Simulation summary

Compound & Symmetry & Case & observed & Functional & Remark & Result \\
\hline
W2SSe3 & P3m1 & - & - & PET-OMat-S (machine-learned potential) & doubtful: it includes the strain energy of another functional's geometry & formation energy -0.6 eV/atom \\
orthorhombic GeS & Pnma & +1% biaxial strain in the (100) plane & unstrained GeS (Pnma): smallest direct gap 1.7 eV (single crystal, 20 K, photoreflectance) & LDA & - & theoretical smallest direct gap 1.201 eV \\
AgAlCoTi & No. 99 & - & - & PBE & - & density 6.851 g/cm³; mean distance to the nearest neighbour 2.579 Å; lattice constant a 2.876 Å; lattice constant c 7.083 Å; mean distance from the Ag site to its 14 nearest neighbours 2.981 Å \\
Hf$_3$InZr$_4$ & No. 25 & - & - & MACE-MPA-0 (machine-learned potential) & - & lowest optical phonon at the zone centre (negative if imaginary) 46.67 cm⁻¹ \\
anatase O$_2$Ti & No. 141 & +0.75% (001) biaxial strain & unstrained O2Ti (I41/amd): volume 12.01 Å³/atom (diffraction) & GFN1-xTB (tight binding) & - & volume 10 Å³/atom \\
Al$_3$GeNi$_2$ & No. 227 & - & - & PBE & - & formation energy -0.3 eV/atom \\
NiSi$_2$ & No. 225 & - & volume 13.17 Å³/atom (diffraction) & GFN1-xTB (tight binding) & - & volume 15 Å³/atom \\
O$_6$TiWZn & No. 8 & uniaxially strained by -1% along [100] & - & LDA & doubtful & hole mass (harmonic mean over directions) 1.867 m_e \\
ordered CsSn$_2$Cl$_{2.5}$Br$_{2.5}$ & No. 8 & uniaxially strained by +2.4% along [100] & - & PBE & - & longest distance from Cs to its first shell of neighbours 3.933 Å; mean transverse strain -0.339 % \\
ordered W$_{0.5}$Mo$_{0.5}$O$_3$ & - & two-dimensional structure & - & PBE & - & electron effective mass 0.54 m_e \\
Al$_3$Ga$_2$InP$_6$ & No. 8 & uniaxially strained by -0.8% along [001] & - & PBEsol & - & lattice constant a 12.96 Å; lattice constant b 3.916 Å; lattice constant c 10.97 Å; density 3.428 g/cm³; mean distance to the nearest neighbour 2.368 Å; shortest distance from P to its first shell of neighbours 2.340 Å \\
double perovskite LiSr2ReO6 & Fm-3m & +2% uniaxial strain along [111] & - & PBE0 & - & theoretical smallest direct gap 3.904 eV \\